Simulation summary

compound	space group	method	remark	result	experiment
rhombohedral ZrHgF$_{6}$	R-3	PET-MAD-S 1.6 (machine-learned potential)	doubtful: it relaxed to a cell whose proportions differ from the given one's by over 8%; without LO-TO splitting	highest Γ-point phonon frequency 596 cm^-1	-
rhombohedral GaIn$_{2}$Y$_{2}$N$_{5}$	R-3m	MACE-MPA-0 (machine-learned potential)	-	incompressibility 152 GPa	-
α-InCuSe$_{2}$	-	PET-OMAD-S (machine-learned potential)	-	mean atomic volume 24.1 Å^3/atom	volume = 24.26 Å³/atom (diffraction)
orthorhombic ZrSi$_{2}$CGe$_{2}$	Imm2	rev-vdW-DF2	doubtful: it includes the strain energy of another functional's geometry	formation energy 0.11 eV atom⁻¹	-